{"compound": "BaSbF5", "space_group": "Pbcm", "method": "r²SCAN+rVV10", "formation energy [eV atom⁻¹]": -3.31}
{"compound": "HfS", "space_group": "P63/mmc", "system": "(10-12) surface", "method": "r²SCAN", "remark": "perhaps lowered by a distortion", "surface energy [J/m2]": 0.95}
{"compound": "hexagonal HfZrN2", "space_group": "P63/mmc", "method": "linear response in r²SCAN", "electron-phonon coupling parameter λel-ph": 0.11}
{"compound": "Q-phase sodium metaniobate", "method": "r²SCAN, of the electrons alone, at long wavelengths", "birefringence": 0.135, "refractive index": 2.216}
{"compound": "hexagonal YHg2", "space_group": "P6/mmm", "method": "r²SCAN", "volume per atom [Å³/atom]": 23.8, "observed": "volume 23.23 Å³/atom (diffraction)"}
{"compound": "orthorhombic samarium scandium oxide (SmScO3)", "space_group": "Pnma", "method": "Boltzmann equation in r²SCAN", "coherence fraction κC/(κP + κC) at room temperature from r2SCAN BTE calculations [%]": 10.00, "ratio of largest to smallest principal lattice thermal conductivity at room temperature from the phonon Boltzmann equation at the r²SCAN level": 1.19, "300 K lattice thermal conductivity (LTC) in the lowest-κ direction from r2SCAN Boltzmann transport calculations [W/m-K]": 4.15, "r2SCAN Boltzmann-equation mean phonon linewidth relative to frequency at room temperature [%]": 2.60, "r2SCAN direction-averaged lattice thermal conductivity κL at room temperature [W/m-K]": 4.52}
{"compound": "rhombohedral germanous oxide (GeO)", "space_group": "R3", "system": "(10-11) surface", "method": "r²SCAN", "remark": "may be polar", "surface energy [J/m2]": 0.45}
{"compound": "monoclinic Cu3AgP8", "space_group": "P21", "method": "r²SCAN", "volume per atom [Å³/atom]": 16.7}
{"compound": "NbNi2Zn", "space_group": "Fm-3m", "method": "r²SCAN", "formation energy [eV atom⁻¹]": -0.23}
{"compound": "Ca2Hf2OF12", "space_group": "Cm", "method": "r²SCAN+rVV10", "volume per atom [Å³/atom]": 17.9}
{"compound": "trigonal GeSbSe", "space_group": "P-3m1", "method": "HSE06 with spin-orbit coupling", "HSE06+SOC band gap [eV]": 0.00, "E_inv (HSE06, negative for inverted bands) [eV]": -0.06}
{"compound": "hexagonal TiAl5", "space_group": "P6322", "method": "r²SCAN", "ρ_calc [g cm⁻³]": 3.17, "energy relative to competing phases [meV/atom]": 89, "cohesive energy [eV atom⁻¹]": 3.98, "D(EF) [per eV per atom]": 0.40}
{"compound": "orthorhombic Sr14Ge11N6", "space_group": "Pmn21", "method": "r²SCAN+rVV10", "ratio of the highest to the intermediate plasma energy ħω_p": 10.8}
{"compound": "Be9S11", "space_group": "C2", "system": "temperature: 300", "method": "Boltzmann equation in PET-MAD, on a structure that the potential relaxed and DFT didn't", "coherence fraction κC/κL at room temperature (MLIP, BTE) [%]": 1.35, "four-phonon scattering rate normalized to the total rate for heat-carrying phonons at room temperature (BTE with MLP force constants) [%]": 6.0, "Λ50 at room temperature (phonon BTE, MLIP) [nm]": 58.2, "300 K lattice thermal conductivity (LTC) along a from the Peierls–Boltzmann equation using a machine-learned potential [W/m-K]": 34.94, "BTE-calculated LTC along the b axis at room temperature using a machine-learning force field (MLFF) [W/m-K]": 33.66, "phonon thermal conductivity along the c axis at room temperature from the BTE with an ML potential [W/m-K]": 19.77}
{"compound": "tetragonal AgSb2As", "space_group": "P4mm", "method": "r²SCAN", "net magnetic moment μ [μ_B/atom]": 0.00}
{"compound": "trigonal MoOs3Al2", "space_group": "P-3m1", "method": "r²SCAN+rVV10", "ρ_calc [g cm⁻³]": 14.27, "energy relative to competing phases [meV/atom]": 19, "cohesive energy [eV atom⁻¹]": 6.87, "D(EF) [per eV per atom]": 0.171}
{"compound": "zinc blende aluminium antimonide", "system": "temperature: 600", "method": "r²SCAN+rVV10", "c-axis lattice thermal conductivity at 600 K from the Boltzmann transport equation with r2SCAN [W/m-K]": 22.90}
{"compound": "monoclinic BiCd2SbI4", "space_group": "P2/m", "method": "r²SCAN+rVV10", "calculated electronic band gap [eV]": 0.78}
{"compound": "rhombohedral gallium oxide hydroxide (GaO(OH))", "space_group": "R3m", "method": "r²SCAN, for one domain at 0 K", "magnitude of the longitudinal piezoelectric coefficient d33 along c [pC/N]": 16.3}
{"compound": "cubic BaCa2", "space_group": "Fd-3m", "method": "a calculation of the electrons' pair interaction (RPA screening on LDA's bands, with Morel-Anderson retardation)", "Morel–Anderson pseudopotential for 25 meV phonons": 0.10}
{"compound": "rhombohedral lanthanum tungsten nitride", "method": "r²SCAN", "net magnetic moment μ [μ_B/atom]": 0.00}
{"compound": "orthorhombic RbCu2TaTe4", "space_group": "Ama2", "method": "HSE06", "calculated electronic band gap [eV]": 1.78}
{"compound": "tetragonal BaAu2O4", "space_group": "I41/a", "method": "r²SCANh, of the electrons alone, at long wavelengths", "birefringence": 0.324, "refractive index": 2.333}
{"compound": "LiO2", "space_group": "P63/mmc", "method": "r²SCAN, harmonic", "r²SCAN maximum phonon frequency ω_max [cm⁻¹]": 1283, "lowest cell-doubling phonon frequency (r2SCAN, negative if imaginary) [cm⁻¹]": 41, "ω_upper/ω_lower of the lowest phonon gap (r2SCAN, 1 if none)": 2.23, "volumetric lattice heat capacity CV/V at 298 K from r2SCAN harmonic phonons [MJ/(m³·K)]": 3.55}
{"compound": "orthorhombic CuAlTeSe", "space_group": "P2221", "system": "carriers: electrons", "method": "full matrix elements in PBEsol, on HSE06's bands", "μn computed using full matrix elements [cm2/V·s]": 1100}
{"compound": "cubic NaPbPt6O8", "space_group": "Pm-3", "method": "PBEsol", "formation energy [eV atom⁻¹]": -0.67}
{"compound": "rhombohedral InGaTe2", "space_group": "R3m", "system": "temperature: 300", "method": "derived from AMSET without the carriers' screening of phonons (r²SCAN's bands fitted to HSE06's, with spin-orbit coupling), and from the phonons' Boltzmann equation (r²SCAN+rVV10)", "dimensionless figure of merit at 600 K, optimised over electron concentration, with the phonon thermal conductivity scaled from 300 K": 0.56}
{"compound": "monoclinic SrAcGaTiO6", "space_group": "P21/m", "system": "(11-2) surface", "method": "r²SCAN", "surface energy [J/m2]": 1.30}
{"compound": "Cu5ZnGe6O18", "space_group": "P2/m", "method": "r²SCAN", "net magnetic moment μ [μ_B/atom]": 0.00}
{"compound": "BaMgPt2O6", "space_group": "Cmcm", "method": "HSE06", "κL along the highest-κL direction (BTE, HSE06, 300 K) [W/m-K]": 18.48}
{"compound": "orthorhombic ScRe2B4", "space_group": "Immm", "method": "r²SCAN", "volume per atom [Å³/atom]": 9.8}
{"compound": "hexagonal KTaTe2", "space_group": "P63/mmc", "method": "r²SCAN+rVV10", "modulus of rigidity [GPa]": 34, "tensile modulus [GPa]": 84}